Computed values

ScAlO3 [P21/m] | MACE-MPA-0 (machine-learned potential) | average volume per atom 12.2 A^3/atom [experimental value: ScAlO3 (Pnma): volume = 9.30 Å³/atom (diffraction)]
B4 MgSe, -0.75% uniaxial strain along [1-100] | DFT (PBEsol) | average volume per atom 26.1 A^3/atom